Within PET-MAD-S 1.6 (machine-learned potential), trigonal Mo3ZrN4 (P-3m1, no. 164) is found to have an atomic volume of 11 Å^3/atom.
Experimentally, LiCl (Fm-3m) at ambient pressure has a volume of 17.00 Å³/atom (diffraction). Within LDA, rock-salt lithium chloride (Fm-3m, no. 225) (at a pressure of 6 GPa) is found to have an atomic volume of 14 Å^3/atom.
Within PBEsol, rhombohedral ordered GaP0.4As0.6 (R3m, no. 160) is found to have an atomic volume of 22 Å^3/atom.
Within Tersoff (force field), trigonal ordered Ge0.75Si0.25 (P3m1, no. 156) (under biaxial strain of +1.2% in the (0001) plane) is found to have an atomic volume of 22 Å^3/atom.